Computed values

| Formula | Space group | Case | Method | Remark | Result | experiment |
|---|---|---|---|---|---|---|
| CoAg | #166 | - | DFT-LDA | - | density of electronic states g(E) within roughly 0.2 eV on either side of the Fermi level 1.199 states/eV per atom; Fermi velocity averaged over the Fermi surface 3.097 10⁵ m/s; degree of spin polarisation around EF -74.29 %; largest on-site spin moment 1.644 μB; magneto-crystalline anisotropy energy per atom (positive values indicate an easy axis) -0.094 meV atom⁻¹; magnetocrystalline anisotropy energy density (positive for an easy axis) -1.137 MJ/m³ | - |
| HfZrTi2N4 | #160 | under 3 GPa pressure | r²SCAN | - | V/N 11 A^3/atom | - |
| Ru6Al4CuNi | #156 | - | GGA-PBEsol | - | density of electronic states g(E) within roughly 0.4 eV on either side of the Fermi level 0.713 states/eV per atom | - |
| SrCaMgPAs | #36 | biaxially strained by +1.2% in the (100) plane | GLLB-SC | - | calculated lowest direct bandgap 2.919 eV | - |
| C10H14MgN4O8 | #2 | biaxially strained by -0.75% in the (001) plane | r2SCAN+D3(BJ) | - | V/N 9 A^3/atom | unstrained C10H14MgN4O8 (P-1): volume = 9.69 Å³/atom (293 K, diffraction) |
| HfZrIr2Co2In2 | P-4m2 | - | MACE-MPA-0 (machine-learned potential) | - | formation enthalpy -0.5 eV atom⁻¹ | - |
| Mg2LaTaO6 | #148 | - | r²SCAN | doubtful | hole conductivity effective mass (directional harmonic mean) 2.718 m₀ | - |
| Cr7Pb | #139 | at the lattice parameters of Cr7Ga | SOGGA | doubtful | density of electronic states g(E) within roughly 0.2 eV on either side of the Fermi level 0.743 states/eV per atom; degree of spin polarisation around EF -10.46 %; largest on-site spin moment 0.776 μB | - |
| VPd3 | P63/mmc | - | r²SCAN | - | V/N 15 A^3/atom | VPd3 (I4/mmm): volume = 14.34 Å³/atom (diffraction) |
| Bi2Se2S | #160 | - | r2SCAN+rVV10 | - | electron effective mass m* 0.18 m₀ | - |
| In2CdTe2 | #11 | - | DFT-LDA | - | density of electronic states g(E) within roughly 0.2 eV on either side of the Fermi level 0.332 states/eV per atom | - |
| ordered AlAs0.5Sb0.5 | #39 | - | MACE-MPA-0 (machine-learned potential) | - | wavenumber of the lowest-lying optical phonon at the Brillouin zone centre (negative if imaginary) 59.91 1/cm | - |
| PbMgSn3Se2Te3 | Amm2 | +0.5% biaxial strain in the (001) plane | HSE | - | calculated E_gap 0.6 eV | - |
| Cu2AuIn | #123 | - | PET-OMat-S (machine-learned potential) | without LO-TO splitting | highest phonon wavenumber at q = 0 (without LO–TO splitting) 178 1/cm | - |
| MoBr4 | C2/m | -0.8% uniaxial strain along [001] | optPBE-vdW | - | total magnetic moment per atom 0.2 μB per atom | - |
| BaCaMg4As4 | #67 | - | DFT-LDA | - | electron effective mass m* 0.26 m₀ | - |
| AgCu3Zn4 | #123 | uniaxial strain ∥ [001]: +0.75% | DFT-LDA | - | V/N 12 A^3/atom | - |
| Cs2RhF6 | #164 | - | HSE | - | largest on-site spin moment 0.695 μB | - |
| titanium mononitride (TiN) | #194 | - | RPA@PBEsol | doubtful: it includes the strain energy of another functional's geometry | formation enthalpy -1.5 eV atom⁻¹ | TiN (fcc metal lattice, Fm-3m): formation enthalpy = -337.9 kJ/mol (298 K) |
| HgBe2Te3 | #44 | - | PET-OMAD-S (machine-learned potential) | - | G_Hill 25.46 GPa; E_Hill 65.59 GPa; Poisson's ratio (Hill) 0.288; longitudinal sound speed in the polycrystalline material 3.622 km/s; transverse acoustic velocity vT in polycrystalline form 1.975 km/s; θD^el 222.8 K | - |
| C5H10F6N2O4Se2 | #14 | - | HSE06+D3(BJ) | doubtful | electron effective mass m* 7.02 m₀ | - |
| Ca5PdAg4 | #123 | uniaxial strain ∥ [100]: +1% | r2SCAN+SOC | - | density of electronic states g(E) within roughly 0.2 eV on either side of the Fermi level 0.574 states/eV per atom; strain energy 0.383 meV atom⁻¹; uniaxial normal stress (compression negative) 0.390 GPa | - |
| AuIn4 | #88 | at the lattice parameters of AuSn4 | r²SCAN | - | nearest-neighbor distance averaged over all atoms 2.891 Å; average of the 11 shortest interatomic distances from the In site 3.336 Å | - |
| Rh5Pt3 | #119 | at the lattice parameters of Co5Pt3 | r²SCAN | - | density of electronic states g(E) within roughly 0.2 eV on either side of the Fermi level 1.271 states/eV per atom | - |